WPt3Zn2 (P4/mmm) by PBEsol => energy of formation -0.46 eV/atom
Y2O2Te (I4/mmm) by PBEsol => computed smallest direct gap 2.230 eV
Al2InNP2 (Imm2) by PBEsol (remark: without LO-TO splitting) => top optical phonon 709 cm-1
Al8CoFeTi2 (I4/mmm) by PBEsol => density 4.169 g/cm³, mean distance to the nearest neighbour 2.600 Å, lattice constant a 4.223 Å, lattice constant c 19.04 Å, mean distance from the Ti site to its 8 nearest neighbours 2.747 Å
GaAl4PN4 (P1) by PBEsol => bulk modulus 164 GPa
LiB (P63/mmc) by r2SCAN (remark: doubtful) => lowest optical phonon at the zone centre (negative if imaginary) 101.2 cm⁻¹
HfSn2S3Se3 (P3m1) by LDA => volume 23.0 Å³/atom
BiVO5 (C2/c) by rSCAN (remark: doubtful: it includes the strain energy of another functional's geometry) => energy of formation -1.62 eV/atom
K2GeF2Cl4 (I4/mmm) by DD-RSH-CAM => computed smallest direct gap 7.155 eV
Rh3W (Pm-3m) by HSE06 => density of states within about 0.2 eV of the Fermi level 0.522 states/eV per atom, mean Fermi velocity 4.961 10⁵ m/s
KB2NbO6 (R-3) by TASK (remark: doubtful) => hole mass (harmonic mean over directions) 3.674 m_e
GaSnAgF6 (P312), (11-20) plane strained biaxially by -3%, remaining dimensions unchanged by HSE06+BSE => binding energy of the lowest direct exciton 1.518 eV, refractive index at 589 nm with excitons 1.851
Hf2Zr4Ni3Ru3 (I4/mmm) by r2SCAN => density of states within about 0.4 eV of the Fermi level 0.776 states/eV per atom, highest zone-centre vibration of the computed cell 215.1 cm⁻¹
Sc2AlGa (Fm-3m) by LDA => energy of formation -0.56 eV/atom
AlCu3Sr2 (Cm) by PBEsol => density 5.197 g/cm³, mean distance to the nearest neighbour 2.735 Å, lattice constant a 10.28 Å, lattice constant b 4.478 Å, lattice constant c 7.384 Å, β of the conventional cell 132.4 °
Ga2Ag2CaSr (P-3m1) by optPBE-vdW => elastic constant C33 45.06 GPa, elastic constant C44 20.15 GPa, Poisson's ratio (Hill average) 0.295, longitudinal speed of sound in a polycrystal 3.587 km/s, transverse speed of sound in a polycrystal 1.936 km/s, elastic Debye temperature 221.4 K
TaCu3S3Te (R3m) by HSE06 => computed band gap 2.43 eV
Y2Se3 (P-3m1) by LDA => static permittivity 21.8
Ag3Tl2BiO6 (C2/m) by TASK => computed band gap 1.67 eV
TiPt6Pd (P4/mmm) by r2SCAN+SOC => density of states within about 0.2 eV of the Fermi level 0.897 states/eV per atom
LiAg2SbS4 (I-4) by mBJ => hole mass (harmonic mean over directions) 1.516 m_e
antiperovskite Ca3SnO (Pm-3m) by vdW-DF2 => volume 23.5 Å³/atom; vs experimental value: volume = 22.59 Å³/atom (diffraction)
Sc2SiGe (Pm) by LDA (remark: doubtful: it includes the strain energy of another functional's geometry) => energy of mixing from ScSi and ScGe in the Cmcm structure 7.410 meV/atom
Y2InSc2N5 (C2/m) by PBEsol (remark: doubtful) => mean electronic relative permittivity 9.970, mean lattice thermal conductivity at 300 K 6.010 W/(m K), mean lattice thermal conductivity at 300 K with a single isotope of each element 6.012 W/(m K), long-wavelength refractive index (mean over directions) 3.158
LuBaO6I (P312) by PBEsol => shear modulus (Hill average) 33.20 GPa, Young's modulus (Hill average) 87.47 GPa, elastic constant C11 168.2 GPa, elastic constant C12 93.52 GPa, elastic constant C13 45.84 GPa
RuCo2Si2 (I4/mmm), +2% biaxial strain parallel to (001) by r2SCAN => density of states within about 0.2 eV of the Fermi level 0.514 states/eV per atom, spin polarisation near the Fermi level -64.85 %, largest spin moment on one atom 1.364 μB, energy relative to the unstrained cell -26.06 meV/atom, mean in-plane stress, positive in tension 1.226 GPa
Pd2LaBaP2 (P-3m1), external pressure of 3 GPa by HSEsol+SOC => computed band gap 0.00 eV
AlCuMg (Imma), external pressure of 20 GPa by r2SCAN+D3(BJ)-ATM => density of states within about 0.2 eV of the Fermi level 0.181 states/eV per atom
Co2RhAl (P4/mmm) by PET-OMat-S (machine-learned potential) (remark: without LO-TO splitting) => top optical phonon 329 cm-1
B3 MgSe, (111) plane strained biaxially by +2.4%, remaining dimensions unchanged by HSE06+BSE => refractive index at 589 nm with excitons 2.484; vs experimental value: unstrained MgSe (rock salt, Fm-3m): refractive index = 2.44 (at 589 nm)
AsSI (P2_1/m) by HSE06+D3 => computed band gap 1.99 eV
TiPtSSe3 (Pm) by HSE12s => computed smallest direct gap 1.095 eV